First-principles data

With GGA-PBEsol, we obtain for hexagonal NiPd in P-6m2 a lowest Γ-point phonon frequency excluding acoustic modes (imaginary reported as negative) of 124.0 cm-1.
Calculations on a sheet of WMo3O12 with DFT-LDA yield an orientationally averaged effective hole mass (harmonic average) of 1.172 m_e.
Calculations on monoclinic NiCsAs2Te7 in C2 with vdW-DF-C09 (remark: doubtful: it includes the strain energy of another functional's geometry) yield a ΔEf of 0.00 eV per atom.
Calculations on monoclinic InSc4N5 in C2/m (uniaxial [001] strain of +0.8%) with GGA-PBEsol yield a cell parameter a of 10.56 Å, a length of lattice vector b of 3.193 Å, a lattice parameter c of 7.863 Å, a mass density of 5.253 g/cc, a mean distance to the closest neighbouring atom of 2.215 Å and a shortest In–X distance (X in the first shell) of 2.317 Å.
With SevenNet-l3i5+D3(BJ) (machine-learned potential), we obtain for MoSSe in P-6m2 (-0.5% uniaxial strain along [0001]) (remark: without LO-TO splitting) a highest-frequency Γ mode without LO–TO splitting of 460 cm-1. Experimentally, MoSSe (Janus 2H-type monolayer, P3m1) has a highest zone-centre phonon of 441 cm⁻¹ (monolayer, 298 K, Raman).
With HSE06@PBE, we obtain for monoclinic AlGaIn2N4 in Cm a theoretical Eg of 1.72 eV.
Calculations on cubic copper(I) selenide in Pn-3m with WC yield a cell volume per atom of 23.5 Å³/atom. In the lab, Cu2Se (F-43m) shows a volume of 16.60 Å³/atom (diffraction).
With revPBE, we obtain for orthorhombic perovskite calcium manganite (remark: not the ground state) a magnetization M of 0.60 μB/atom.